Computed values

NbGe2 [Fddd] was studied in HSEsol+SOC, where its average volume per atom equals 15.8 Å³/atom. Tl2HSBr [P21/m] was studied in PBEsol, where its average volume per atom equals 25.3 Å³/atom. RbHS [Cmcm] was studied in BEEF-vdW, where its average volume per atom equals 28.0 Å³/atom. Within HISS, Li3IrO4 [Cmmm] (remark: not the ground state) is found to have an average volume per atom of 8.9 Å³/atom. Mg4NiRh [Cmmm] was studied in r2SCAN-L, where its average volume per atom equals 16.6 Å³/atom. MgCdPd3Si [R3m] (-1.6% uniaxial strain along [1-100]) was studied in vdW-DF3-opt2, where its average volume per atom equals 16.2 Å³/atom. Within PET-OMAD-S (machine-learned potential), AlB2N3 [Imm2] is found to have an average volume per atom of 7.3 Å³/atom. YAgPb2S4 [P2/m] was studied in LDA, where its average volume per atom equals 22.4 Å³/atom. Within r2SCAN, AlBNP [Pmc21] (+1% biaxial strain in the (001) plane) is found to have an average volume per atom of 11.7 Å³/atom. IrCu7 [P4/mmm] was studied in r2SCAN, where its average volume per atom equals 11.9 Å³/atom. Mg5ZnO6 [P-3m1] (at 10 GPa) was studied in rigid-ion Morse (force field), where its average volume per atom equals 9.0 Å³/atom. TiGeO4 [I-4m2] was studied in LDA, where its average volume per atom equals 10.8 Å³/atom. Tl3In2Cl2Br3 [Cm] (+1.2% biaxial strain in the (001) plane) was studied in HSE06, where its average volume per atom equals 36.9 Å³/atom. BaB2ZrO6 [R-3] was studied in LAK, where its average volume per atom equals 13.4 Å³/atom. As measured, BaB2ZrO6 (R3c) has a volume of 13.07 Å³/atom (diffraction). Within LDA, Ti2Sn [P63/mmc] (at 12 GPa) is found to have an average volume per atom of 15.9 Å³/atom. Measurements on Ti2Sn (P63/mmc) at ambient pressure find a volume of 17.81 Å³/atom (diffraction). D022 tantalum trialuminide (+2% biaxial strain in the (001) plane) was studied in EAM (force field), where its average volume per atom equals 16.9 Å³/atom. As measured, unstrained TaAl3 (I4/mmm) has a volume of 15.75 Å³/atom (293 K, diffraction). Within r2SCAN, NaLi3Be2S4 [Cm] (at 2 GPa) is found to have an average volume per atom of 15.1 Å³/atom. Within rigid-ion Morse (force field), magnesium metasilicate [R3c] is found to have an average volume per atom of 8.9 Å³/atom. Experimentally, MgSiO3 (Pbca) has a volume of 10.39 Å³/atom (diffraction). Within r2SCAN-L, CrMnCoSi [F-43m] (remark: doubtful) is found to have an average volume per atom of 11.4 Å³/atom. TiAuZn2 [F-43m] was studied in LDA, where its average volume per atom equals 14.6 Å³/atom. Ti2PtNiGe2 [R3m] was studied in PBEsol, where its average volume per atom equals 16.0 Å³/atom. Within PBEsol, Li2ZrF6 [P-31m] is found to have an average volume per atom of 11.1 Å³/atom. When it is measured, the volume is 11.09 Å³/atom (diffraction). Within PBEsol, SrZnSn [P63/mmc] is found to have an average volume per atom of 27.1 Å³/atom. Au3Zn2Al [Cmmm] was studied in PET-OMAD-S (machine-learned potential), where its average volume per atom equals 15.5 Å³/atom.